Co3Al4 (Cm) | MEAM (force field) | mean atomic volume 13 Å³ per atom
chalcopyrite AgGaS2 (I-42d), started as I-42d | PBE+D3 | theoretical VBM–CBM gap 1.0 eV; vs observed: band gap = 2.64 eV (chalcopyrite)
Os$_{2}$CsO$_{6}$ (Fd$\bar{3}$m, cubic) | r²SCAN+D3(BJ)+SOC | mean atomic volume 14 Å³ per atom
SbScSe$_{2}$Te (R3m, rhombohedral) | PBE+D3(BJ) | hole conductivity effective mass (directional harmonic mean) 0.528 m0
WTaNbC3 (P3m1) | MACE-MPA-0 (machine-learned potential) | wavenumber of the lowest-lying optical phonon at the Brillouin zone centre (negative if imaginary) -28.48 1/cm
GeSnO$_{4}$ (Cmmm, orthorhombic), +1.5% uniaxial deformation along [010] | DFT (PBEsol) | wavenumber of the lowest-lying optical phonon at the Brillouin zone centre (negative if imaginary) 118.7 1/cm
AlCoNb$_{2}$S$_{2}$ (Pm, monoclinic) | PET-OMat-S (machine-learned potential) | polycrystalline shear modulus in the Voigt-Reuss-Hill approximation 69.34 GPa | Young's modulus (Voigt–Reuss–Hill average) 179.2 GPa
ZnSn$_{2}$Pb$_{3}$S$_{6}$ (P4mm, tetragonal), pressurized to 0.5 GPa | HSEsol | theoretical VBM–CBM gap 0.5 eV
SbBN$_{2}$ (R3m, rhombohedral) | r2SCAN meta-GGA | density 6.261 g/cm3 | mean nearest-neighbour (NN) spacing 1.729 Å | lattice parameter a 2.890 Å | c lattice constant 17.66 Å | ⟨d⟩ from the Sb site to its 4 NNs 2.253 Å
Zr$_{2}$SnGeO$_{8}$ (Pmm2, orthorhombic) | DFT (PBEsol) | theoretical VBM–CBM gap 1.0 eV
Bi$_{2}$O$_{2}$Se (I4/mmm, tetragonal), -0.75% uniaxial deformation along [001] | r²SCAN+D4 | theoretical minimum vertical band gap 1.656 eV
SnF$_{2}$Br$_{2}$ (Cmmm, orthorhombic) | rVV10 | mean atomic volume 28 Å³ per atom
Sn$_{2}$LaNaO$_{6}$ (Fm$\bar{3}$m, cubic) | DFT-LDA | average electron effective mass 0.24 m0
rock-salt TiN (Fm-3m) | DFT-LDA | bulk modulus 315 GPa; vs observed: bulk modulus = 318 GPa (rock-salt)
PbHgSTe (R3m, rhombohedral) | DFT-LDA | theoretical VBM–CBM gap 0.4 eV
sillimanite (Al$_{2}$SiO$_{5}$), under biaxial strain of -3% in the (100) plane | SevenNet-0 (machine-learned potential) | mean atomic volume 10 Å³ per atom; vs observed: unstrained Al2SiO5 (Pnma): volume = 10.37 Å³/atom (diffraction)
B27 TiSi | r2SCAN meta-GGA | mean atomic volume 15 Å³ per atom
ZrHfO$_{4}$ (P2$_{1}$, monoclinic), constrained to the HfTiO$_{4}$ lattice | r2SCAN meta-GGA | theoretical minimum vertical band gap 4.778 eV
NiPdPtFe (Pmmm, orthorhombic), under biaxial strain of +1.5% in the (010) plane | WC | magnetic moment per atom 1.2 μB/atom
Rb2SnO2 (P212121), -1% biaxial strain in the (001) plane | PET-OMat-S+D3(BJ) (machine-learned potential) | wavenumber of the lowest-lying optical phonon at the Brillouin zone centre (negative if imaginary) 39.78 1/cm
AlBNP (P-6m2), +3% shear strain between [1-100] and [11-20] | PBE+D3(BJ) | wavenumber of the lowest-lying optical phonon at the Brillouin zone centre (negative if imaginary) 50.50 1/cm
MoNbN$_{2}$ (P$\bar{3}$m1, trigonal), pressurized to 5 GPa | SCAN | density of states N(E) averaged over approximately E$_{F}$ ± 0.2 eV 0.385 states/eV per atom | average Fermi velocity 6.256 10⁵ m/s
Mg5ZnTe6 (P31m) | r2SCAN meta-GGA | hole conductivity effective mass (directional harmonic mean) 0.459 m0
GaVO4 (Cmmm) | r2SCAN meta-GGA | theoretical minimum vertical band gap 0.668 eV